Task: estimate the CHGNet 0.3.0+D3(BJ) (machine-learned potential) result for Y2Ge2O7 (C2/m) (-1% biaxial strain in the (001) plane) (remark: without LO-TO splitting).
Answer: top zone-centre optical mode 880 cm⁻¹

Q: What does DFT-PBEsol give for Cs2Pb2I2Cl3Br (Amm2) (remark: doubtful: the cell and its end members may not have kept one structure)?
A: The Cs2Pb2Cl5Br–Cs2Pb2I5Br mixing energy (Amm2 endmembers as reference) is 6.627 meV atom⁻¹.

Q: What does DFT (LDA) give for CuAl (Pm-3m) (+2.4% biaxial strain in the (001) plane)?
A: The near-Fermi-level density of states (DOS, window half-width ≈ 0.2 eV) is 0.283 states/eV per atom, the average electron speed at the Fermi level is 9.408 10⁵ m/s and the average in-plane stress (tensile positive) is -1.371 GPa.

Task: estimate the r2SCAN0 result for TlSnCl3 (R-3).
Answer: calculated bandgap 5.01 eV

Q: What does mBEEF give for NaLi2P (Fm-3m)?
A: The heat of formation is -0.68 eV atom⁻¹.

Q: What does DFT-PBEsol give for VCo3Ga2 (Cmmm)?
A: The magnetization M is 0.31 μB per atom.

Q: What does DFT-PBEsol give for ZnGa2HfN4 (I-42m)?
A: The electron effective mass m* is 0.36 m0.

Task: estimate the r2SCANh result for indium phosphide (Cmc21).
Answer: volume per atom 25.6 Å^3/atom
Measurements on InP (F-43m) find a volume of 25.41 Å³/atom (diffraction).

Task: estimate the DFT-r2SCAN result for Ba4CaTe5 (R-3m).
Answer: volume per atom 41.6 Å^3/atom

Q: What does PET-MAD-S 1.6 (machine-learned potential) give for HfVCS (P-6m2)?
A: The C44 is 131.0 GPa, the Poisson's ratio (Hill) is 0.244, the longitudinal sound velocity v_l (polycrystalline) is 6.094 km/s, the polycrystalline transverse sound velocity is 3.548 km/s and the Debye temperature Θ_D from the average sound velocity is 496.3 K.

Q: What does r2SCAN+D3(BJ) give for K2ThI2Br4 (C2/m)?
A: The avg. distance from I to its 3 NNs is 3.358 angstrom and the avg. distance from Br to its 3 NNs is 3.139 angstrom.

Task: estimate the DFT-HSE06 result for Sc4Ga2N (I4/mmm) (on the lattice of Y4Ga2N).
Answer: near-Fermi-level density of states (DOS, window half-width ≈ 0.2 eV) 0.492 states/eV per atom